First-principles data

HSE06@PBE gives NbO2 (#88) (uniaxial strain ε = -1.6% along [001]) a computed bandgap of 1.04 eV. As measured, NbO2 (distorted rutile, body-centred tetragonal, I41/a) has a band gap of 0.88 eV (film, resistance versus temperature). MACE-MPA-0 (machine-learned potential) gives AlB2Ga3N6 (#187) (remark: doubtful: it includes the strain energy of another functional's geometry) a formation enthalpy of -0.01 eV per atom. DFT (PBE) gives Ag2AlLi (#123) (biaxial ε∥ = +1.5%, (001) plane) (remark: without LO-TO splitting) a top zone-centre optical mode of 349 1/cm. DFT (PBEsol) predicts that HfTiIr2Si4 (Pm) (at 4.5 GPa) has a DOS within ~0.2 eV of EF of 0.542 states/eV per atom.